1. trigonal Ta2MoSi2C5 in P3m1, P3m1 order with 0% unlike pairs: PET-OMAD-S (machine-learned potential) volume 12 Å³/atom
2. In6GaP7 in R3: MACE-MPA-0 (machine-learned potential) volume 26 Å³/atom
3. rhombohedral hafnium magnesium carbide Hf2Mg2C in R-3m: GGA-PBEsol volume 19 Å³/atom
4. monoclinic C2Cl4 in P2_1/c, at 2 GPa: HSE06+D3 volume 20 Å³/atom
5. YAP (yttrium monoaluminate), +1% biaxial strain in the (001) plane: r2SCAN meta-GGA volume 10 Å³/atom; vs expt.: unstrained YAlO3 (P63/mmc): volume = 12.34 Å³/atom (diffraction)
6. orthorhombic sodium zinc aluminum selenide NaZn2AlSe4 in Aem2: N12 volume 24 Å³/atom
7. monoclinic Sn2SSe3 in Cm, Cm order with 50% unlike pairs: r2SCAN+D3(BJ) volume 32 Å³/atom
8. orthorhombic WMoIr2Ni4 intermetallic in Amm2: GGA-PBEsol volume 13 Å³/atom
9. tetragonal Sc3Pt2Ag intermetallic in P4/mmm: GGA-PBEsol volume 18 Å³/atom
10. cubic Pd6BBi2 in Fm-3m: PET-OMat-S (machine-learned potential) volume 17 Å³/atom
11. trigonal MgTlO6I in P312: r2SCAN meta-GGA volume 12 Å³/atom
12. orthorhombic lanthanum palladium oxide La4PdO8 in Cmmm: CHGNet 0.3.0+D3(BJ) (machine-learned potential) volume 14 Å³/atom
13. C12H14Cl2N2O8 in P-1: r2SCAN+D3(BJ) volume 10 Å³/atom; vs expt.: volume = 10.17 Å³/atom (120 K, diffraction)
14. tetragonal yttrium platinum borocarbide (YPt2B2C) in I4/mmm: HSE06 hybrid DFT volume 13 Å³/atom
15. rhombohedral lanthanum indium selenide LaInSe3 in R3m: PET-OMAD-S+D3(BJ) (machine-learned potential) volume 29 Å³/atom
16. tetragonal MnPt2Cd intermetallic in P4/mmm: r2SCAN meta-GGA volume 16 Å³/atom
17. monoclinic SrGe2I6 in C2/m, -2% biaxial strain in the (001) plane: r2SCAN+rVV10 volume 39 Å³/atom
18. Nb2Pd in Fmmm: rev-vdW-DF2 volume 17 Å³/atom
19. trigonal Pb5ZnSeTe5 in P3m1: PET-OMAD-S (machine-learned potential) volume 31 Å³/atom
20. NaBiTi2O6 in C2/c: HSE06 hybrid DFT volume 16 Å³/atom
21. monoclinic Ga4NAs3 in Cm, at 2.5 GPa: SevenNet-0 (machine-learned potential) volume 20 Å³/atom
22. YbRuIn2 in Cmcm: GGA-PBEsol volume 21 Å³/atom
23. cubic strontium titanium osmium oxide Sr2TiOsO6 in Fm-3m: HISS volume 12 Å³/atom
24. orthorhombic titanium hafnium vanadium oxide TiHf2VO8 in C222, -1% biaxial strain in the (100) plane: r2SCAN meta-GGA volume 12 Å³/atom
25. tetragonal silver aluminum tin telluride AgAlSnTe4 in I-4: r2SCAN meta-GGA volume 34 Å³/atom
26. tetragonal hafnium iron platinum antimonide Hf2FePtSb2 in I-42d, +2.4% biaxial strain in the (001) plane: MACE-MPA-0 (machine-learned potential) volume 21 Å³/atom
27. Mo2FeB2 in P4/mbm, +0.8% biaxial strain in the (110) plane: r2SCAN meta-GGA volume 11 Å³/atom; vs expt.: unstrained Mo2FeB2 (P4/mbm): volume = 10.60 Å³/atom (diffraction)
28. hexagonal cobalt platinum silicide CoPtSi in P6_3/mmc: DFT-LDA volume 12 Å³/atom
29. tetragonal chromium molybdenum oxide CrMoO6 in P4/mmm, at 2.5 GPa: DFT-LDA volume 12 Å³/atom
30. orthorhombic tungsten aluminum oxide WAlO4 in Pmmm: r2SCAN meta-GGA volume 10 Å³/atom; vs expt.: WAlO4 (C2/m): volume = 9.78 Å³/atom (diffraction)
31. Ag2Pd3Sn in C2/m: r2SCAN meta-GGA volume 17 Å³/atom
32. orthorhombic ZrTi2Pt intermetallic in Ama2: HSE06 hybrid DFT volume 17 Å³/atom